First-principles data

HfAgGe2 (P4/nmm)
functional: HSE06
density of states within about 0.2 eV of the Fermi level: 0.370 states/eV per atom
shear modulus (Hill average): 64.21 GPa
Young's modulus (Hill average): 163.0 GPa
elastic constant C11: 195.1 GPa
elastic constant C12: 102.4 GPa
elastic constant C13: 78.07 GPa

C4OS5 (#7)
functional: LDA
mean electron mass: 1.39 electron masses

SSeV (#6), same cell size and shape as TaSeS
functional: rev-vdW-DF2
net moment: 0.27 μB per atom

Cu4Ti3 (#139), +2.4% equibiaxial strain in (001)
functional: EAM (force field)
volume: 14.6 Å³ per atom
experimental value: unstrained Cu4Ti3 (I4/mmm): volume 13.86 Å³/atom (diffraction)

NiAg2Cu4 (R3m), at 5 GPa
functional: r2SCAN
density of states within about 0.2 eV of the Fermi level: 0.391 states/eV per atom
spin polarisation near the Fermi level: -24.09 %
largest spin moment on one atom: 0.484 μB

MgSc3Pt2 (P4/mmm)
functional: optB88-vdW
energy of formation: -0.93 eV per atom

CoCu5Ni2 (#12)
functional: r2SCAN
mean distance from the Co site to its 12 nearest neighbours: 2.503 Å

Mo9TiZr2 (#71)
functional: HSE06
calculated band gap: 0.00 eV